DFT results

Crystal & Space group & System & Functional & Result & observed \\
\hline
AgCu$_2$In & F$\bar{4}$3m & under 6 GPa & DFT (LDA) & DOS near E$_F$ (about ±0.2 eV) 0.262 states/eV per atom; average Fermi velocity 12.99 10⁵ m/s & - \\
YNi$_2$Si$_2$ & I4/mmm & - & PET-MAD-S 1.6 (machine-learned potential) & average volume per atom 14.8 Å³/atom & volume 14.97 Å³/atom (diffraction) \\
Sb4S3Te3 & P2/m & - & PBE+D3(BJ) & D$_{calc}$ 5.825 g/cm³; nearest-neighbor distance averaged over all atoms 2.768 Å; a-axis length 6.875 Å; unit-cell parameter b 4.080 Å; unit cell dimension c 9.948 Å; lattice parameter β (conventional cell) 99.33 ° & - \\
InGa$_2$AlO$_6$ & Cm & - & RPBE & effective mass of electrons 0.25 m0 & - \\